C5Si in No. 156 | MS2 | calculated smallest direct gap 3.780 eV
NaCl-type lithium hydride, -1% biaxial strain in the (001) plane | GW (G₀W₀@PBE) | calculated smallest direct gap 4.768 eV
cubic strontium fluoride, -1.2% biaxial strain in the (110) plane | HSE06@PBE | calculated smallest direct gap 9.226 eV
MoSe4W in No. 187, +1.2% biaxial strain in the (0001) plane | HSE06 | calculated smallest direct gap 1.696 eV [observed: unstrained MoSe4W (alloy, P63/mmc): smallest direct gap = 1.6 eV (80 K, reflectance)]
ScNbO4 in P-4m2, at 12 GPa | GW (G₀W₀@PBE) | calculated smallest direct gap 3.340 eV [observed: ScNbO4 (monoclinic wolframite-type, P2/c) at ambient pressure: band gap = 4.8 eV (powder, UV-vis diffuse reflectance)]
OsSbSe in No. 14, +1.6% biaxial strain in the (001) plane | PBEsol | calculated smallest direct gap 1.217 eV
CsF3Tl in No. 225 | GLLB-SC | calculated smallest direct gap 3.261 eV
ScAlO3, sheet | PBEsol | calculated smallest direct gap 2.256 eV